Simulation summary

Ge₂N₂O (0 1 0) (#36), 8.8 Å thin film | PBE | ionization energy 6.59 eV
Zn2PbGeO4, sheet | AM05 (remark: doubtful) | ionization energy 3.90 eV
ordered Ge₀.₅Si₀.₅O₂ (1 0 0) (#31), 8.4 Å thin film | PBE+D3(BJ) | ionization energy 6.93 eV
ordered PtSe₀.₂₅S₁.₇₅, Va(Pt)× defect (next to 6 S) in a sheet, cell size N_atoms = 36 | HSE06@PBE (remark: doubtful) | ionization energy 6.52 eV
In₂AlN₃ (1 0 0) (#36), 5.1 Å thin film | PBE | ionization energy 4.78 eV
ordered Hf₀.₅Ti₀.₅O₂ (0 0 1) (#12), 13.1 Å thin film | PBE | ionization energy 6.68 eV
Cs₂SnI₆ (1 1 1) (#225), 6.7 Å thin film | PBEsol | ionization energy 5.69 eV; vs experiment: Cs2SnI6 (Fm-3m): ionisation energy = 5.94 eV (powder, 300 K, UPS)
Ge₅Si (0 1 0) (#44), 6.1 Å slab, dangling bonds saturated with H | optB88-vdW | ionization energy 4.89 eV